Simulation summary

rhombohedral CsMg₂Cd₂P₃ (space group R-3m); MACE-MPA-0 (machine-learned potential); volume: 25.9 A^3/atom
orthorhombic TaTiVCu (space group Ama2); BEEF-vdW; volume: 15.3 A^3/atom
Cu, (110) in-plane biaxial strain of +0.5%; PET-OMat-S (machine-learned potential); volume: 11.8 A^3/atom; vs measured: unstrained Cu (Fm-3m): volume 11.81 Å³/atom (diffraction)
BaSrO4 (space group Cmmm), -0.5% biaxial strain in the (100) plane; DFT (PBEsol); volume: 14.9 A^3/atom
rhombohedral B₄N₂PAs (space group R3m), uniaxial strain ε = -1.5% along [0001]; HSE06 hybrid DFT; volume: 9.0 A^3/atom
tetragonal InGa₂AlP₄ (space group P-42m); GFN1-xTB (tight binding); volume: 22.9 A^3/atom
orthorhombic HgBe₃S₂Se₂ (space group Pmm2), (001) in-plane biaxial strain of -0.8%; SCAN+rVV10; volume: 17.9 A^3/atom
tetragonal ZnTe (space group I4/m); SevenNet-l3i5 (machine-learned potential); volume: 35.8 A^3/atom; vs measured: ZnTe (F-43m): volume 28.22 Å³/atom (diffraction)